Crystal & Symmetry & Case & Method & Remark & Result & observed \\
\hline
Sc2TeSe & P-6m2 & +1.5% uniaxial strain along [0001] & LDA & - & density of states within about 0.2 eV of the Fermi level 0.739 states/eV per atom; mean Fermi velocity 3.043 10⁵ m/s; uniaxial stress, positive in tension 1.188 GPa & - \\
TiVW2 & P4/mmm & - & SevenNet-l3i5 (machine-learned potential) & - & lowest optical phonon at the zone centre (negative if imaginary) 107.2 cm⁻¹ & - \\
MgHg2Se3 & Cmc21 & - & PET-OMAD-S (machine-learned potential) & - & elastic Debye temperature 150.7 K & - \\
magnesium metasilicate & Ibam & - & HSE06 & without LO-TO splitting & highest zone-center phonon 1126 cm⁻¹ & MgSiO3 (R-3): highest zone-centre phonon 802 cm⁻¹ (powder, 293 K, Raman spectroscopy) \\
perovskite potassium zinc trifluoride & Pm-3m & +1.5% biaxial strain in the (001) plane & GW (G₀W₀@r²SCAN) & - & computed band gap 7.8 eV & - \\
Au2 Mg1 Mn2 Sn1 & Imm2 & - & N12 & not the ground state; doubtful: it relaxed to a cell whose proportions differ from the given one's by over 8% & computed band gap 0.0 eV & - \\
Al7 Zr1 & Fm-3m & - & HSEsol & doubtful & density of states within about 0.2 eV of the Fermi level 0.482 states/eV per atom & - \\
Cd2TiSe2S2 & Fmm2 & - & WC & doubtful: it includes the strain energy of another functional's geometry & formation energy -0.7 eV per atom & - \\
Ba1 Cd1 In3 & I-4m2 & -1% uniaxial strain along [100] & HISS & - & volume 29 Å³ per atom & - \\
Mg1 Pb4 S4 Se1 & C2/m & - & LC-ωPBE+SOC & - & volume 25 Å³ per atom & - \\
C1 Sn7 & P-43m & - & PBEsol & - & formation energy 0.4 eV per atom & - \\
yttrium digermanate & C2/m & - & SevenNet-l3i5 (machine-learned potential) & - & volume 15 Å³ per atom & Y2Ge2O7 (P41212): volume 13.02 Å³/atom (diffraction) \\
Cu3Au-type Ni3In & - & -1.2% uniaxial strain along [001] & PBEsol & - & density of states within about 0.2 eV of the Fermi level 1.037 states/eV per atom; mean Fermi velocity 2.305 10⁵ m/s; spin polarisation near the Fermi level -45.88 %; largest spin moment on one atom 0.255 μB; energy relative to the unstrained cell 0.658 meV/atom; uniaxial stress, positive in tension -1.304 GPa & - \\
Fe1 Ga1 La2 O6 & R-3 & - & r²SCAN+rVV10 & not the ground state & largest spin moment on one atom 4.029 μB & - \\
As2 In3 Sb1 & P31m & - & HSE06 & - & computed band gap 0.0 eV & - \\
B1 lead monoselenide & - & -1.2% uniaxial strain along [111] & PBEsol & - & lowest optical phonon at the zone centre (negative if imaginary) 52.15 cm⁻¹ & - \\
Be1 P1 Sb3 Sn2 Zn1 & P1 & - & HSE06 & doubtful: it includes the strain energy of another functional's geometry & formation energy -0.1 eV per atom & - \\
D022 VPt3 & I4/mmm & +1.5% uniaxial strain along [110], other dimensions held & HSE06 & - & density of states within about 0.2 eV of the Fermi level 0.606 states/eV per atom; spin polarisation near the Fermi level 54.53 %; largest spin moment on one atom 1.946 μB; energy relative to the unstrained cell 4.095 meV/atom; uniaxial stress, positive in tension 5.541 GPa & unstrained VPt3 (phase not stated): ordered moment 1 μB (for V, 1.7 K, atomically ordered) \\
Ge4 Ni2 Pd1 & R-3m & +4.5% biaxial strain in the (0001) plane, other dimensions held & PBEsol & - & density of states within about 0.2 eV of the Fermi level 0.386 states/eV per atom; energy relative to the unstrained cell 52.95 meV/atom; mean in-plane stress, positive in tension 11.12 GPa & - \\
Cs3SbF6 & R3 & - & r²SCAN & - & highest zone-centre vibration of the computed cell 469.9 cm⁻¹ & - \\
Mg2Zn4Se5Te & P3 & - & PET-MAD-S 1.6 (machine-learned potential) & - & volume 25 Å³ per atom & - \\
W5Mo4 & I4/mmm & -3% biaxial strain in the (100) plane, other dimensions held & HISS & - & computed band gap 0.0 eV & - \\
ordered Mg0.4Cd0.6S0.8Se0.2 & Imm2 & - & HSEsol & - & computed smallest direct gap 2.491 eV & - \\
Co1 Fe1 Mn1 Si1 & F-43m & - & MACE-MPA-0 (machine-learned potential) & - & longitudinal speed of sound in a polycrystal 6.663 km/s; transverse speed of sound in a polycrystal 3.870 km/s; elastic Debye temperature 576.3 K & - \\